Computed values

Task: estimate the r²SCAN result for Sr<sub>7</sub>Zr(BO<sub>3</sub>)<sub>6</sub> (#148).
Answer: average volume per atom 13.3 A^3/atom

Task: estimate the r²SCAN+rVV10 result for GaCrTeO<sub>6</sub> (#102).
Answer: average volume per atom 10.3 A^3/atom

Task: estimate the r²SCAN result for HeMo<sub>54</sub> (#115) (NM calculation).
Answer: average volume per atom 15.4 A^3/atom

Q: What does r²SCAN give for NdCo2Ga3 (Cmcm)?
A: The average volume per atom is 16.4 A^3/atom.

Q: What does r²SCAN give for Pd7SnSb2 (P21/m)?
A: The average volume per atom is 16.9 A^3/atom.

Task: estimate the optB86b-vdW result for InGe<sub>7</sub>F<sub>32</sub> (#217).
Answer: average volume per atom 15.8 A^3/atom

Experimentally, Ni2ZrSn (Fm-3m) has a volume of 15.45 Å³/atom (diffraction).
Task: estimate the r²SCAN result for Heusler Ni<sub>2</sub>ZrSn.
Answer: average volume per atom 15.4 A^3/atom

Task: estimate the r²SCAN+U result for CoW<sub>3</sub>(PO<sub>4</sub>)<sub>6</sub> (#146).
Answer: average volume per atom 13.7 A^3/atom

Q: What does HSEsol give for the lead magnesium telluride Pb<sub>15</sub>MgTe<sub>16</sub> (#229)?
A: The average volume per atom is 32.9 A^3/atom.

Task: estimate the r²SCAN+rVV10 result for the La-Ni-Al compound La<sub>2</sub>Ni<sub>7</sub>Al<sub>3</sub> (#10).
Answer: average volume per atom 15.1 A^3/atom

Q: What does r²SCAN give for the Ho-Mg-In compound HoMgIn (#189)?
A: The average volume per atom is 24.9 A^3/atom.

Q: What does rev-vdW-DF2 give for 1T-hafnium(IV) telluride?
A: The average volume per atom is 29.9 A^3/atom.

Task: estimate the PBEsol result for the Ir-Zn compound Ir<sub>3</sub>Zn (#166).
Answer: average volume per atom 13.9 A^3/atom

Task: estimate the r²SCAN result for the tantalum germanide TaGe (#63).
Answer: average volume per atom 16.7 A^3/atom

Task: estimate the r²SCAN result for the Ti-W-Re compound TiW<sub>2</sub>Re (#216).
Answer: average volume per atom 15.4 A^3/atom

Task: estimate the HSEsol result for Ag<sub>16</sub>Al<sub>15</sub>SbTe<sub>8</sub>Se<sub>24</sub> (#1).
Answer: average volume per atom 25.6 A^3/atom

Task: estimate the r²SCAN result for the barium strontium zinc oxide Ba<sub>18</sub>Sr<sub>35</sub>ZnO<sub>54</sub> (#1).
Answer: average volume per atom 18.4 A^3/atom

Task: estimate the r²SCAN result for the thulium iridium silicide Tm<sub>3</sub>Ir<sub>2</sub>Si<sub>3</sub> (#63).
Answer: average volume per atom 18.5 A^3/atom

Task: estimate the r²SCAN+rVV10 result for MgZrO<sub>3</sub> (magnesium zirconium trioxide) (#161).
Answer: average volume per atom 11.4 A^3/atom

Task: estimate the r²SCAN result for the Co-Al compound Co<sub>5</sub>Al<sub>6</sub> (#71).
Answer: average volume per atom 12.2 A^3/atom

Q: What does r²SCAN give for the gadolinium nickel carbide Gd<sub>4</sub>Ni<sub>3</sub>C<sub>5</sub> (#12)?
A: The average volume per atom is 15.0 A^3/atom.

In the lab, LiV3O8 (P21/m) shows a volume of 11.48 Å³/atom (diffraction).
Task: estimate the r²SCAN result for LiV3O8 (P21/m).
Answer: average volume per atom 11.2 A^3/atom

Q: What does HSE06 give for BaAg<sub>2</sub>GeTe<sub>4</sub> (#23)?
A: The average volume per atom is 33.3 A^3/atom.

Task: estimate the r²SCAN result for Pd8Au2Hg (C2/m).
Answer: average volume per atom 15.8 A^3/atom

Task: estimate the r²SCAN+rVV10 result for InTeS (#14).
Answer: average volume per atom 27.6 A^3/atom

Q: What does HSE06+D3 give for TiSnSe3 (Pnma)?
A: The average volume per atom is 22.8 A^3/atom.

Task: estimate the r²SCAN+rVV10 result for HfCuGe2 (P4/nmm).
Answer: average volume per atom 16.0 A^3/atom

Q: What does LDA give for ScHf5N5 (C2/m)?
A: The average volume per atom is 12.0 A^3/atom.

Task: estimate the r²SCAN result for CaTi(BO<sub>3</sub>)<sub>2</sub> (#148).
Answer: average volume per atom 10.4 A^3/atom

Task: estimate the r²SCAN+rVV10 result for the sodium barium nitride NaBa<sub>3</sub>N (#194).
Answer: average volume per atom 42.8 A^3/atom

When Hf3Nb2Ga3 (P63/mcm) is measured, the volume is 18.30 Å³/atom (diffraction).
Q: What does r²SCAN give for Hf3Nb2Ga3 (P63/mcm)?
A: The average volume per atom is 18.4 A^3/atom.

Measurements on KBiO2 (C2/c) find a volume of 18.92 Å³/atom (diffraction).
Task: estimate the r²SCAN+rVV10 result for the potassium bismuth oxide KBiO<sub>2</sub> (#15).
Answer: average volume per atom 18.4 A^3/atom